## Cr3Te4 in C2/m
PBE results
formation energy: -0.17 eV per atom

## Pb2SnZrO6 in #123
rVV10 results
remark: doubtful: it includes the strain energy of another functional's geometry
formation energy: -2.12 eV per atom

## Ti3Co3Ge2Si in #174, ε_[1-100] = +1.2%, uniaxial
r2SCAN results
density of states within about 0.2 eV of the Fermi level: 0.720 states/eV per atom
energy relative to the unstrained cell: 1.352 meV/atom
uniaxial stress, positive in tension: 2.634 GPa

## SnSi3 in #160
PBEsol results
volume: 23.3 Å³ per atom

## OsC2 in #59
SCAN results
density of states within about 0.4 eV of the Fermi level: 0.258 states/eV per atom

## Pt3SSe5 in #146
PBE+D3(BJ) results
volume: 19.4 Å³ per atom

## MgGeN2 in P3m1, -0.75% biaxial strain in the (0001) plane
MACE-MPA-0+D3(BJ) (machine-learned potential) results
remark: without LO-TO splitting
highest zone-center phonon frequency: 812 cm⁻¹

## MgPb in P-6m2
PBEsol results
density: 7.440 g/cm³
mean distance to the nearest neighbour: 3.231 Å
lattice constant a: 3.414 Å
lattice constant c: 5.120 Å
mean distance from the Mg site to its 12 nearest neighbours: 3.322 Å

## rock-salt CsCl, ε_[110] = -2%, uniaxial
PET-OMAD-S (machine-learned potential) results
energy relative to the unstrained cell: 0.694 meV/atom
uniaxial stress, positive in tension: -0.257 GPa

## Mo4SSe7 in #156
optB88-vdW results
formation energy: -0.71 eV per atom

## GaAl2SbAs2 in I-4m2, at 6 GPa
HSE06@PBE results
calculated band gap: 1.69 eV

## CuCo5O8 in F-43m
PBEsol results
volume: 9.2 Å³ per atom

## fcc Sn, ε_[111] = -2.4%, uniaxial
PW91 results
density of states within about 0.2 eV of the Fermi level: 0.529 states/eV per atom
mean Fermi velocity: 14.90 10⁵ m/s

## Hf3Ru2CoAs3 in #38, +0.75% equibiaxial strain in (001)
MACE-MPA-0 (machine-learned potential) results
energy relative to the unstrained cell: 1.763 meV/atom
mean in-plane stress, positive in tension: 2.339 GPa

## InGa3Al2N6 in #156
SevenNet-0 (machine-learned potential) results
remark: without LO-TO splitting
highest zone-center phonon frequency: 738 cm⁻¹

## tetragonal CaTiO3 perovskite
PBE results
density: 3.933 g/cm³
mean distance to the nearest neighbour: 2.059 Å
lattice constant a: 5.413 Å
lattice constant c: 7.834 Å
mean distance from the Ca site to its 12 nearest neighbours: 2.740 Å
measured: a = 5.498, c = 7.783 Å (tetragonal I4/mcm, high-temperature phase, above 1498 K transition); CaTiO3 (perovskite, Pnma): density = 4 g/cm³ (specific gravity)

## cubic Ba2BiTaO6 in #225
PBEsol results
volume: 15.7 Å³ per atom

## Ni7Sn4 in P-6m2
PBE results
formation energy: -0.17 eV per atom

## SnSSe, two-dimensional (2D) nanosheet, uniaxial strain of +0.75% in the sheet plane, transverse to the shortest primitive vector
HSE06@PBE results
calculated smallest direct gap: 2.090 eV

## PdNi7 in #10, +3% equibiaxial strain in (001)
PBEsol results
longest distance from Pd to its first shell of neighbours: 2.592 Å
strain normal to the (001) plane: -1.939 %

## CuO in #131, using the AgO cell parameters
PBE results
lowest optical phonon at the zone centre (negative if imaginary): 105.2 cm⁻¹

## Ge2STe in #8, ε_[100] = -2.4%, uniaxial
rev-vdW-DF2 results
volume: 24.7 Å³ per atom

## Ca2HfZrO6 in #225
PBE results
formation energy: -3.14 eV per atom

## hexagonal CdS
revPBE+D3(BJ) results
shear modulus (Hill average): 11.97 GPa
Young's modulus (Hill average): 33.59 GPa
elastic constant C11: 74.66 GPa
elastic constant C12: 52.71 GPa
elastic constant C13: 45.50 GPa
measured: shear modulus = 15 GPa, Young's modulus = 41 GPa (polycrystal, 298 K), C11 = 90.7 GPa, C12 = 52.1 GPa (hexagonal (6mm), single crystal), C13 = 46.38 GPa (hexagonal, single crystal)